DFT results

Al₄Mo₃Nb in I4mm by GGA-PBEsol -> V/N 15.5 Å³ per atom
ZnPt₃Sb₂ in Cmcm by HSE -> V/N 19.3 Å³ per atom
CaSr₅Ba₆ in C2/m by GGA-PBEsol (remark: doubtful: it relaxed to a cell whose proportions differ from the given one's by over 8%) -> V/N 54.0 Å³ per atom
ZrSi₂C₃ in Cm by GGA-PBEsol -> V/N 12.1 Å³ per atom
Sb₃Se₂ in C2/m by SG4 -> V/N 26.5 Å³ per atom
CuNi in C2/m by MEAM (force field) -> V/N 11.4 Å³ per atom
PtBa₆As₂ in C2/m by PET-MAD-S 1.6 (machine-learned potential) -> V/N 48.3 Å³ per atom
Sn₃Au₃K in Pmmn by DFT-LDA -> V/N 23.3 Å³ per atom; vs expt.: volume = 23.64 Å³/atom (293 K, diffraction)
PbZn₂AgBa in Imm2 by r²SCAN -> V/N 25.3 Å³ per atom
BaSiSe₃ in C2/m by GGA-PBEsol -> V/N 27.7 Å³ per atom
HgCd₄SeTe₄ in Imm2 by MACE-MPA-0+D3(BJ) (machine-learned potential) -> V/N 33.9 Å³ per atom
MnSeF in P3m1 by r2SCAN+rVV10 -> V/N 17.4 Å³ per atom
Cd₃S₂Te in Fdd2 by HSE -> V/N 28.4 Å³ per atom
Hf6C3N2O in C2/m by r2SCAN+rVV10 -> V/N 12.0 Å³ per atom
Ti₂ScSb in Cmcm by PET-MAD-S 1.6 (machine-learned potential) -> V/N 20.4 Å³ per atom
NbSi in P2₁3 by r²SCAN -> V/N 16.0 Å³ per atom